{"formula": "IrAsSe", "sg": "R-3", "xc": "G0W0 with spin-orbit coupling", "calculated bandgap energy [eV]": 1.24}
{"formula": "Hf5Hg3N3", "sg": "R3m", "xc": "r2SCAN meta-GGA", "calculated bandgap energy [eV]": 0.00}
{"formula": "BeSiP2", "sg": "Pna2_1", "xc": "DD-r2SCANH", "calculated bandgap energy [eV]": 2.02}
{"formula": "Ag16AuB15O32", "sg": "P1", "xc": "r2SCANh", "calculated bandgap energy [eV]": 1.77}
{"formula": "orthorhombic copper germanium selenide", "experiment": "band gap 0.78 eV", "xc": "HSE06 hybrid DFT", "calculated bandgap energy [eV]": 0.15}
{"formula": "Ba3SnSi3Se", "sg": "Pnma", "xc": "HSE06 hybrid DFT", "calculated bandgap energy [eV]": 1.45}
{"formula": "Sc15Ru8IrPt7Si", "sg": "Cm", "xc": "GGA-PBEsol", "calculated bandgap energy [eV]": 0.00}
{"formula": "Mn2Ni3Ga", "sg": "Immm", "xc": "r2SCAN meta-GGA", "calculated bandgap energy [eV]": 0.00}
{"formula": "Pd3Bi2S2", "sg": "I2_13", "xc": "GGA-PBEsol", "calculated bandgap energy [eV]": 0.00}
{"formula": "Tl11CuPa4F32", "sg": "Cm", "xc": "PBE0", "calculated bandgap energy [eV]": 3.99}
{"formula": "lead(II) oxide (PbO)", "sg": "Cmcm", "experiment": "PbO (phase not stated): band gap 2.8 eV", "xc": "HSE06+D3", "calculated bandgap energy [eV]": 2.41}
{"formula": "Be3Ga4Si3B2N12", "sg": "Pc", "xc": "HSE06 hybrid DFT", "calculated bandgap energy [eV]": 5.87}
{"formula": "Cr2O3", "sg": "Pbcn", "experiment": "Cr2O3 (R-3c): band gap 3.35 eV", "xc": "HSE06 hybrid DFT", "calculated bandgap energy [eV]": 4.50}
{"formula": "Zr6PtSb2", "sg": "P-62m", "xc": "HSE06 hybrid DFT", "calculated bandgap energy [eV]": 0.00}
{"formula": "Na2TiGeO5", "sg": "P4/nmm", "xc": "r2SCAN meta-GGA", "calculated bandgap energy [eV]": 3.86}
{"formula": "BiSe", "sg": "I4/mmm", "xc": "HSE06 hybrid DFT", "calculated bandgap energy [eV]": 0.00}
{"formula": "Zn2Ni(BF4)2F6", "sg": "R-3", "xc": "HSE06 hybrid DFT", "calculated bandgap energy [eV]": 3.30}
{"formula": "KAgO", "sg": "I4/mmm", "xc": "HSE06 hybrid DFT", "calculated bandgap energy [eV]": 2.90}
{"formula": "Rb2CaHfO4", "sg": "P2/c", "xc": "r2SCAN+rVV10", "calculated bandgap energy [eV]": 4.17}
{"formula": "Cs2Cd2Te2S", "sg": "C2/m", "xc": "HSE06 hybrid DFT", "calculated bandgap energy [eV]": 2.51}
{"formula": "molybdenum mononitride (MoN)", "sg": "Pnma", "experiment": "MoN (hexagonal, ordered, P63mc): band gap 0 eV (a metal, no gap)", "xc": "r2SCAN meta-GGA", "calculated bandgap energy [eV]": 0.00}
{"formula": "Ca2Ag3SbO6", "sg": "C2/m", "xc": "HSE06 hybrid DFT", "calculated bandgap energy [eV]": 2.56}
{"formula": "strontium nitrate (Sr(NO3)2)", "sg": "Pa-3", "xc": "HSE06 hybrid DFT", "calculated bandgap energy [eV]": 5.87}
{"formula": "LiGeSeS", "sg": "C2/m", "xc": "r2SCAN+D4", "calculated bandgap energy [eV]": 1.19}
{"formula": "LiPd2ScSe2", "sg": "I-42d", "xc": "r2SCAN meta-GGA", "calculated bandgap energy [eV]": 0.00}
{"formula": "Y2CdF8", "sg": "P2_1/c", "xc": "r2SCAN meta-GGA", "calculated bandgap energy [eV]": 5.55}
{"formula": "ZnGaSbTe", "sg": "Pmm2", "xc": "DD-r2SCANH with spin-orbit coupling", "calculated bandgap energy [eV]": 1.14}
{"formula": "Zn3MoN4", "sg": "Pmn21", "xc": "evGW0", "calculated bandgap energy [eV]": 3.55}
{"formula": "MgTaON", "sg": "P6_3mc", "xc": "r2SCAN meta-GGA", "calculated bandgap energy [eV]": 1.53}
{"formula": "Nb6BiTe", "sg": "Pm-3", "xc": "revTPSS", "calculated bandgap energy [eV]": 0.00}
{"formula": "Ba7Hf4O13(O2)2", "sg": "P2_1/c", "xc": "r2SCAN+rVV10", "calculated bandgap energy [eV]": 3.32}
{"formula": "PbGd15O24", "sg": "P1", "xc": "HSE06 hybrid DFT", "calculated bandgap energy [eV]": 2.17}